Simulation summary

At the r2SCAN level, tetragonal Be₃P₂ (P4₂/nmc, No. 137) shows a calculated electronic band gap of 1.13 eV. At the r2SCAN+rVV10 level, rhombohedral SrCa₈Bi₆ (R3̄, No. 148) shows a calculated electronic band gap of 1.24 eV. According to HSE06, rhombohedral NaIn₂PuBr₆ (R3, No. 146) has a calculated electronic band gap of 3.00 eV. According to HSE06, orthorhombic K₃ErSi₃O₈(OH)₂ (Pnma, No. 62) (remark: 4f levels left out) has a calculated electronic band gap of 6.53 eV. At the GW (G₀W₀@r2SCAN) level, alpha-Fe2O3 (R-3c) shows a calculated electronic band gap of 2.34 eV. Experimentally, it has a band gap of 2.2 eV (α, pure). At the HSE06 level, orthorhombic Sr₂MnInS₅ (Cmc2₁, No. 36) shows a calculated electronic band gap of 0.51 eV. According to r2SCAN, V6PtAu (Pm-3) has a calculated electronic band gap of 0.00 eV. At the r2SCAN level, rhombohedral YNi₂Ge (R3̄m, No. 166) shows a calculated electronic band gap of 0.00 eV. At the r2SCAN+rVV10 level, monoclinic Ca₂ThNpAs₄ (P2/m, No. 10) shows a calculated electronic band gap of 0.72 eV. According to r2SCAN, rhombohedral LiErSeS (R3m, No. 160) (remark: 4f levels left out) has a calculated electronic band gap of 2.21 eV. At the HSE06 level, K2Cu2GeBr6 (C2/m) shows a calculated electronic band gap of 2.52 eV. According to HSE06, triclinic C₂₄H₃₀N₈NiO₁₂ (P1̄, No. 2) has a calculated electronic band gap of 0.89 eV. At the HSE06 level, C13H16BNO2 (C2/c) shows a calculated electronic band gap of 4.69 eV. According to HSE06, tetragonal Mg₆ZnCrO₈ (P4/mmm, No. 123) has a calculated electronic band gap of 0.00 eV. At the r2SCAN level, tetragonal CoPdPt₄ (P4/mmm, No. 123) shows a calculated electronic band gap of 0.00 eV. At the HSE06 level, cubic Ba₂TbRuO₆ (Fm3̄m, No. 225) (remark: 4f levels left out) shows a calculated electronic band gap of 2.21 eV. According to HSE06, triclinic C₁₀H₈N₈ (P1̄, No. 2) has a calculated electronic band gap of 3.65 eV. At the HSE06 level, Ce2Hf2O5Se2 (I4/mmm) shows a calculated electronic band gap of 2.32 eV. At the HSE06 level, triclinic C₁₂H₃₂O₂₂Yb₂ (P1̄, No. 2) shows a calculated electronic band gap of 4.90 eV. According to HSE06, cubic ordered Cs₀.₈₇₅Na₀.₁₂₅Si (Pa3̄, No. 205) has a calculated electronic band gap of 2.15 eV. At the HSE06 level, cubic RhPdAgSn (F4̄3m, No. 216) shows a calculated electronic band gap of 0.00 eV. At the HSE06 level, Ta2O2(SO4)3 (Pna21) shows a calculated electronic band gap of 5.58 eV. At the r2SCAN+U level, cubic Ba₂YCrO₆ (Fm3̄m, No. 225) shows a calculated electronic band gap of 0.53 eV. At the HSE06 level, trigonal ordered Rb₀.₅K₁.₅OsO₃ (P3̄, No. 147) shows a calculated electronic band gap of 3.22 eV. According to HSE06, C6H16Cl4N2O4Pd (P-1) has a calculated electronic band gap of 3.56 eV. At the HSE06 level, triclinic C₂H₁₀CeCl₃O₃ (P1̄, No. 2) shows a calculated electronic band gap of 4.66 eV. At the HSE06 level, TlCdHfF7 (Cmcm) shows a calculated electronic band gap of 6.36 eV. According to HSE06, Zn3V2O8 (C2/c) has a calculated electronic band gap of 4.61 eV. When Zn3V2O8 (Cmce) is measured, the band gap is 2.96 eV (powder, UV-vis absorption edge with integrating sphere). At the r2SCAN+U level, PbVF6 (P-1) shows a calculated electronic band gap of 1.22 eV. At the HSE06 level, triclinic C₃₀H₈F₁₀N₄ (P1̄, No. 2) shows a calculated electronic band gap of 1.80 eV. At the HSE06 level, monoclinic Sr₂HfCl₈ (C2/m, No. 12) shows a calculated electronic band gap of 5.11 eV. According to HSE06, trigonal Sc₂Se₃ (P3̄m1, No. 164) has a calculated electronic band gap of 1.95 eV. When Sc2Se3 (Fddd) is measured, the band gap is 2.13 eV.